Computed values

Calculations on In4Ga3N7 (R3m) with PBE+D3 (remark: doubtful: it includes the strain energy of another functional's geometry) yield an enthalpy of formation of -0.25 eV per atom.
Calculations on Mg₁₀GeBi (C2) ((001)-plane biaxial strain: +0.8%) with DFT-PBE (remark: doubtful) yield an energy relative to the unstrained structure of 0.492 meV atom⁻¹.
With LAK, we obtain for HfGe2 (Cmcm) (+0.5% biaxial strain in the (001) plane) a density of states N(E) averaged over approximately E_F ± 0.2 eV of 0.271 states/eV per atom.
Calculations on ordered Ge₀.₅Si₀.₅O₂ (C2/m) with DFT-PBEsol yield a calculated band gap of 3.74 eV.
With DFT-PBE, we obtain for YFe₆Ga₆ (Immm) an a-axis length of 5.028 Å, a b of 8.510 Å and a length of lattice vector c of 8.657 Å.
Calculations on ordered W₀.₅Mo₀.₅Ni (Pmm2) with DFT-PBEsol yield a first-shell W bond distance (max.) of 2.717 Å.
Calculations on ordered Zn₀.₅Hg₀.₅S (P4̄m2) (uniaxial [100] strain of -0.75%) with DFT-HSE06 yield a calculated band gap of 1.63 eV.
With DFT-PBE, we obtain for Ag₅CuSn₂ (Pm) a density of states N(E) averaged over approximately E_F ± 0.2 eV of 0.276 states/eV per atom.
With PET-OMat-S+D3(BJ) (machine-learned potential), we obtain for Sn₅MgO₆ (P4mm) ((001)-plane biaxial strain: +1.6%) an energy relative to the unstrained structure of 4.257 meV atom⁻¹ and a mean in-plane normal stress in the tension-positive convention of 2.453 GPa.
Calculations on Cs2BaPbCl6 (P4/mmm) (at 6 GPa) with GLLB-SC yield a calculated lowest direct bandgap of 3.670 eV.
Calculations on Fe₃Mn₂Ni₇ (Pmmm) with DFT-PBE yield a density of states N(E) averaged over approximately E_F ± 0.4 eV of 1.025 states/eV per atom, a spin polarisation in the vicinity of the Fermi level of -32.94 % and a maximum atom-resolved spin moment of 3.162 Bohr magnetons.
With PET-OMat-S (machine-learned potential), we obtain for TiCoAg₂Al₂ (Amm2) (remark: doubtful: it relaxed to a cell whose proportions differ from the given one's by over 8%; without LO-TO splitting) a highest phonon wavenumber at q = 0 (without LO–TO splitting) of 309 cm⁻¹.
Calculations on IrRh (Pmmm) with RPBE yield a cell volume per atom of 14.5 Å3/atom.
With MACE-MPA-0 (machine-learned potential), we obtain for LaFeTi₂O₆ (I4̄2m) a lowest zone-centre optic mode frequency (negative when imaginary) of -152.8 cm⁻¹.
Calculations on VWB₄ (P6̄m2) with DFT-PBE yield a density of states N(E) averaged over approximately E_F ± 0.4 eV of 0.304 states/eV per atom.
Calculations on HfMoN₂ (P3̄m1) with DFT-PBE yield an a-axis length of 2.962 Å, a length of lattice vector c of 5.795 Å, a D_calc of 11.41 g/cm³, a nearest-neighbor distance averaged over all atoms of 2.231 Å, a min. N–1NN distance of 2.221 Å and a first-shell N bond distance (max.) of 2.262 Å.
Calculations on MoCoAl₂ (P4/mmm) with MACE-MPA-0 (machine-learned potential) yield a single-crystal elastic constant C44 of 102.0 GPa, a Poisson's ratio (Voigt–Reuss–Hill average) of 0.326, a longitudinal wave speed c_L in a polycrystal of 6.337 km s⁻¹, a v_t (polycrystal) of 3.223 km s⁻¹ and an elastic-constant Debye temperature T_D of 454.0 K.
Calculations on cubic BaTiO3 (Pm-3m) (-1.5% biaxial strain in the (001) plane) with MACE-MPA-0 (machine-learned potential) yield a cell volume per atom of 12.9 Å3/atom. In the lab, unstrained BaTiO3 (Pm-3m) shows a volume of 12.89 Å³/atom (diffraction).
With DFT-r2SCAN, we obtain for La₂Y₂Sc₂O₉ (P3m1) (fixed La₂Y₂Lu₂O₉ cell) a nearest-neighbor distance averaged over all atoms of 2.257 Å and a mean distance between the scandium site and the 4 closest atoms of 2.149 Å.
With DFT-PBEsol, we obtain for ordered PdPtGe₀.₅Si₀.₅ (P6̄m2) an enthalpy of formation of -0.38 eV per atom.
Calculations on Cu₃In₂AlO₆ (C2/m) (uniaxial [100] strain of -1%) with CHGNet 0.3.0 (machine-learned potential) yield a cell volume per atom of 12.8 Å3/atom.
With r²SCAN+D4, we obtain for BaSi2 (R-3m) a density of states N(E) averaged over approximately E_F ± 0.2 eV of 0.295 states/eV per atom.
Calculations on ordered Sr₀.₅Ca₀.₅ZrO₃ (P4/mmm) with DFT-PBE yield a D_calc of 4.696 g/cm³, a nearest-neighbor distance averaged over all atoms of 2.250 Å, an a-axis length of 5.878 Å, a length of lattice vector c of 4.156 Å and a mean distance between the zirconium site and the 6 closest atoms of 2.078 Å.
Calculations on α-zirconium ((0001)-plane biaxial strain: -2.4%) with DFT-r2SCAN yield a lowest zone-centre optic mode frequency (negative when imaginary) of 82.65 cm⁻¹.